Simulation summary

* B2 TiFe, keeping the TiRe lattice: DFT (LDA) density of electronic states g(E) within roughly 0.2 eV on either side of the Fermi level 0.399 states/eV per atom, ⟨vF⟩ 3.027 10⁵ m/s, Hill-averaged shear modulus GH 62.63 GPa, aggregate Young's modulus Y (VRH) 155.5 GPa, C11 246.7 GPa, C12 27.14 GPa; vs experiment: unstrained TiFe (B2 (CsCl type), Pm-3m): C11 310 GPa (ultrasonic resonance and velocity), C12 86 GPa (ultrasonic resonance and velocity)
* A15 Nb3Au: DFT-r2SCAN density of electronic states g(E) within roughly 0.2 eV on either side of the Fermi level 1.403 states/eV per atom
* rock-salt TiN [Fm-3m], at 3 GPa: DFT-PBE density of electronic states g(E) within roughly 0.2 eV on either side of the Fermi level 0.420 states/eV per atom, ⟨vF⟩ 7.065 10⁵ m/s
* Hf2CN [P-6m2]: DFT (LDA) density of electronic states g(E) within roughly 0.2 eV on either side of the Fermi level 0.219 states/eV per atom
* TiTa2VC4 [P4/mmm]: DFT-r2SCAN density of electronic states g(E) within roughly 0.2 eV on either side of the Fermi level 0.389 states/eV per atom
* TiAlN [I-4m2, no. 119]: DFT-r2SCAN density of electronic states g(E) within roughly 0.2 eV on either side of the Fermi level 0.600 states/eV per atom
* osmium [P63/mmc, no. 194]: DFT-PBE density of electronic states g(E) within roughly 0.2 eV on either side of the Fermi level 0.613 states/eV per atom, ⟨vF⟩ 7.734 10⁵ m/s
* hexagonal close-packed rhenium: rSCAN density of electronic states g(E) within roughly 0.2 eV on either side of the Fermi level 0.729 states/eV per atom, ⟨vF⟩ 5.270 10⁵ m/s
* tungsten, (111)-plane biaxial strain: +2%, cell clamped out of plane: DFT-PBEsol density of electronic states g(E) within roughly 0.2 eV on either side of the Fermi level 0.459 states/eV per atom, ⟨vF⟩ 7.838 10⁵ m/s, Drude ħω_p (rms average over x, y and z) 7.398 eV, free-carrier plasma energy in the ab plane 7.353 eV, free-carrier plasma energy in the c direction 7.486 eV, directionally averaged resistivity–mean free path product 8.613 10⁻¹⁶ Ω m²; vs experiment: W (Im-3m): product of resistivity and mean free path 10.1 10⁻¹⁶ Ω m² (film, by Fuchs' model, Fuchs-Sondheimer fit of resistivity against thickness); unstrained W (Im-3m): plasma energy 6.2 eV (295 K, Drude fit), plasma energy 6.4 eV, plasma energy 7 eV (infrared surface-wave interferometry)
* rock-salt YSb [Fm-3m]: BLYP density of electronic states g(E) within roughly 0.2 eV on either side of the Fermi level 0.128 states/eV per atom, Drude ħω_p (rms average over x, y and z) 2.033 eV, directionally averaged resistivity–mean free path product 75.99 10⁻¹⁶ Ω m²
* full-Heusler ZrNi2In: DFT (LDA) density of electronic states g(E) within roughly 0.2 eV on either side of the Fermi level 0.780 states/eV per atom, ⟨vF⟩ 3.342 10⁵ m/s
* AlB2-type vanadium diboride [P6/mmm, no. 191], pressure: 5 GPa: DFT-PBE density of electronic states g(E) within roughly 0.2 eV on either side of the Fermi level 0.383 states/eV per atom, ⟨vF⟩ 5.146 10⁵ m/s